{"formula": "NaSn", "sg": "P4/mmm", "xc": "PET-OMAD-S (machine-learned potential)", "elastic modulus C11 [GPa]": 54.05, "elastic modulus C12 [GPa]": 21.99, "elastic modulus C13 [GPa]": 19.59, "elastic modulus C33 [GPa]": 34.04, "elastic modulus C44 [GPa]": 16.44}
{"formula": "zinc-blende BeS", "sg": "F-43m", "case": "+0.5% uniaxial strain along [110]", "expt.": "unstrained BeS (F-43m): bulk modulus 105 GPa", "xc": "DFT (PBEsol)", "bulk elastic modulus [GPa]": 97}
{"formula": "titanium orthosilicate", "sg": "F-43m", "xc": "DFT (LDA)", "V/N [Å3/atom]": 20.3}
{"formula": "zinc-blende aluminium arsenide", "case": "uniaxial [111] strain of +2.25%", "xc": "DFT (PBE)", "strain energy [meV per atom]": 4.505, "uniaxial stress (tension positive) [GPa]": 2.727}
{"formula": "xenotime YPO4", "sg": "I41/amd", "expt.": "volume 11.87 Å³/atom (diffraction)", "xc": "DFT (PBEsol)", "V/N [Å3/atom]": 11.9}
{"formula": "WSiN2", "sg": "P3m1", "case": "constrained to the WAlN2 lattice", "xc": "DFT (r2SCAN)", "density of states within about 0.2 eV of the Fermi energy [states/eV per atom]": 0.097}
{"formula": "HfTa2C3", "sg": "I4/mmm", "case": "constrained to the Ta2NbC3 lattice", "xc": "DFT (PBEsol)", "out-of-plane (c-axis) ρλ product [10⁻¹⁶ Ω m²]": 8.629}
{"formula": "Nb2TaZrN4", "sg": "P-6m2", "xc": "DFT (PBEsol)", "lowest optical-branch frequency at the BZ center (negative for an imaginary mode) [cm-1]": 101.5, "basal-plane resistivity due to electron-phonon scattering at room temperature [uOhm cm]": 19.04, "phonon-induced electrical resistivity in the c direction at room temperature [uOhm cm]": 52.12, "total EPC strength λ": 0.202, "mean free path of electrons at room temperature [nm]": 12.62}